Crystal	Method	Result	lab value
antiferroelectric KCN	DFT (LDA)	E_form -0.26 eV/atom	KCN (Fm-3m): formation enthalpy -113 kJ/mol (298 K)
chalcopyrite AgGaS2	vdW-DF-cx	G (polycrystalline average) 16.7 GPa; isotropic Young's modulus 46.4 GPa; Poisson's ratio (polycrystalline average) 0.387; elastic stiffness coefficient c11 88.6 GPa; elastic stiffness coefficient c12 61.9 GPa; elastic stiffness coefficient c13 60.3 GPa	shear modulus 19 GPa, Young's modulus 52 GPa, Poisson's ratio 0.37, C11 86.5 GPa (chalcopyrite), C12 58.4 GPa (tetragonal, single crystal, 298 K), C13 59.2 GPa (tetragonal, single crystal, 298 K)